Calculated properties

monoclinic K2CoIrS4 (No. 10) by r²SCAN+rVV10 => volume per atom 19.2 Å³ per atom
tetragonal BaRu4B4 (No. 86) by PBE => volume per atom 13.2 Å³ per atom
Ru3Ge5As2 (I-43m) by r2SCAN => volume per atom 16.2 Å³ per atom
trigonal Hf5Cd2Sn3B6 (No. 156) by r2SCAN => volume per atom 15.5 Å³ per atom
trigonal LiOH (No. 164) by r²SCAN+rVV10 => volume per atom 8.6 Å³ per atom [measured: LiOH (P4/nmm): volume = 9.08 Å³/atom (diffraction)]
Pb2ZnWO6 (Fm-3m) by r2SCAN => volume per atom 12.8 Å³ per atom
hexagonal RbLuSe2 (No. 186) by r²SCAN+rVV10 => volume per atom 29.2 Å³ per atom [measured: RbLuSe2 (R-3m): volume = 29.06 Å³/atom (153 K, diffraction)]
tetragonal CsSnBr3 by r²SCAN+rVV10 => volume per atom 38.0 Å³ per atom